Q: What does PET-OMat-S (machine-learned potential) give for Fe4Ni3 in R3m?
A: The volume is 11.2 Å³/atom.

Task: estimate the MACE-MPA-0 (machine-learned potential) result for VMnCo6 in Amm2.
Answer: volume 11.1 Å³/atom

Task: estimate the r2SCAN+D3(BJ) result for ZrTi2Sn2S10 in C2/m.
Answer: volume 21.7 Å³/atom

Q: What does PBEsol give for Ta2Nb5V5 in P2/m?
A: The volume is 15.8 Å³/atom.

Q: What does PET-OMAD-S (machine-learned potential) give for KP in P212121?
A: The volume is 27.1 Å³/atom.
Experiment gives it a volume of 27.59 Å³/atom (diffraction).

Q: What does MACE-MPA-0 (machine-learned potential) give for Ta2ReMn in Pmma?
A: The volume is 15.5 Å³/atom.

Q: What does r2SCAN give for dicalcium lead tetraoxide (Ca2PbO4) in Fmmm, No. 69?
A: The volume is 15.2 Å³/atom.
Experimentally, Ca2PbO4 (Pbam) has a volume of 13.73 Å³/atom (diffraction).

Task: estimate the PBEsol result for Cd2Mg5Te8Zn in Amm2, No. 38.
Answer: volume 32.9 Å³/atom

Q: What does r2SCAN+SOC give for Ba2Bi2SSr2 in I4/mmm, No. 139?
A: The volume is 40.4 Å³/atom.

Task: estimate the MACE-MPA-0 (machine-learned potential) result for CoPtCu12 in R-3 (remark: not the ground state).
Answer: volume 12.3 Å³/atom

Q: What does PBEsol give for AsBa2Cs2Sb in P4mm, No. 99?
A: The volume is 46.8 Å³/atom.

Task: estimate the PBEsol result for CoPtSi4TiW in Cm, No. 8.
Answer: volume 13.7 Å³/atom